U7Pb2B10 in #164 / PBE / magnetic moment: 0.1 μB/atom
SnP3 in #166 / r²SCAN / volume: 21 Å³/atom [experimental value: volume 20.65 Å³/atom (diffraction)]
C15 PuRu2 / PBE / density: 13.98 g/cm³ / energy above competing phases: 7 meV/atom / cohesive energy: 5.73 eV/atom / states at Fermi level: 3.09 per eV per atom [experimental value: density 14.06 g/cm³ (Cu2Mg type, from X-ray cell)]
Mn2Pt in Pnma / r²SCAN / volume: 15 Å³/atom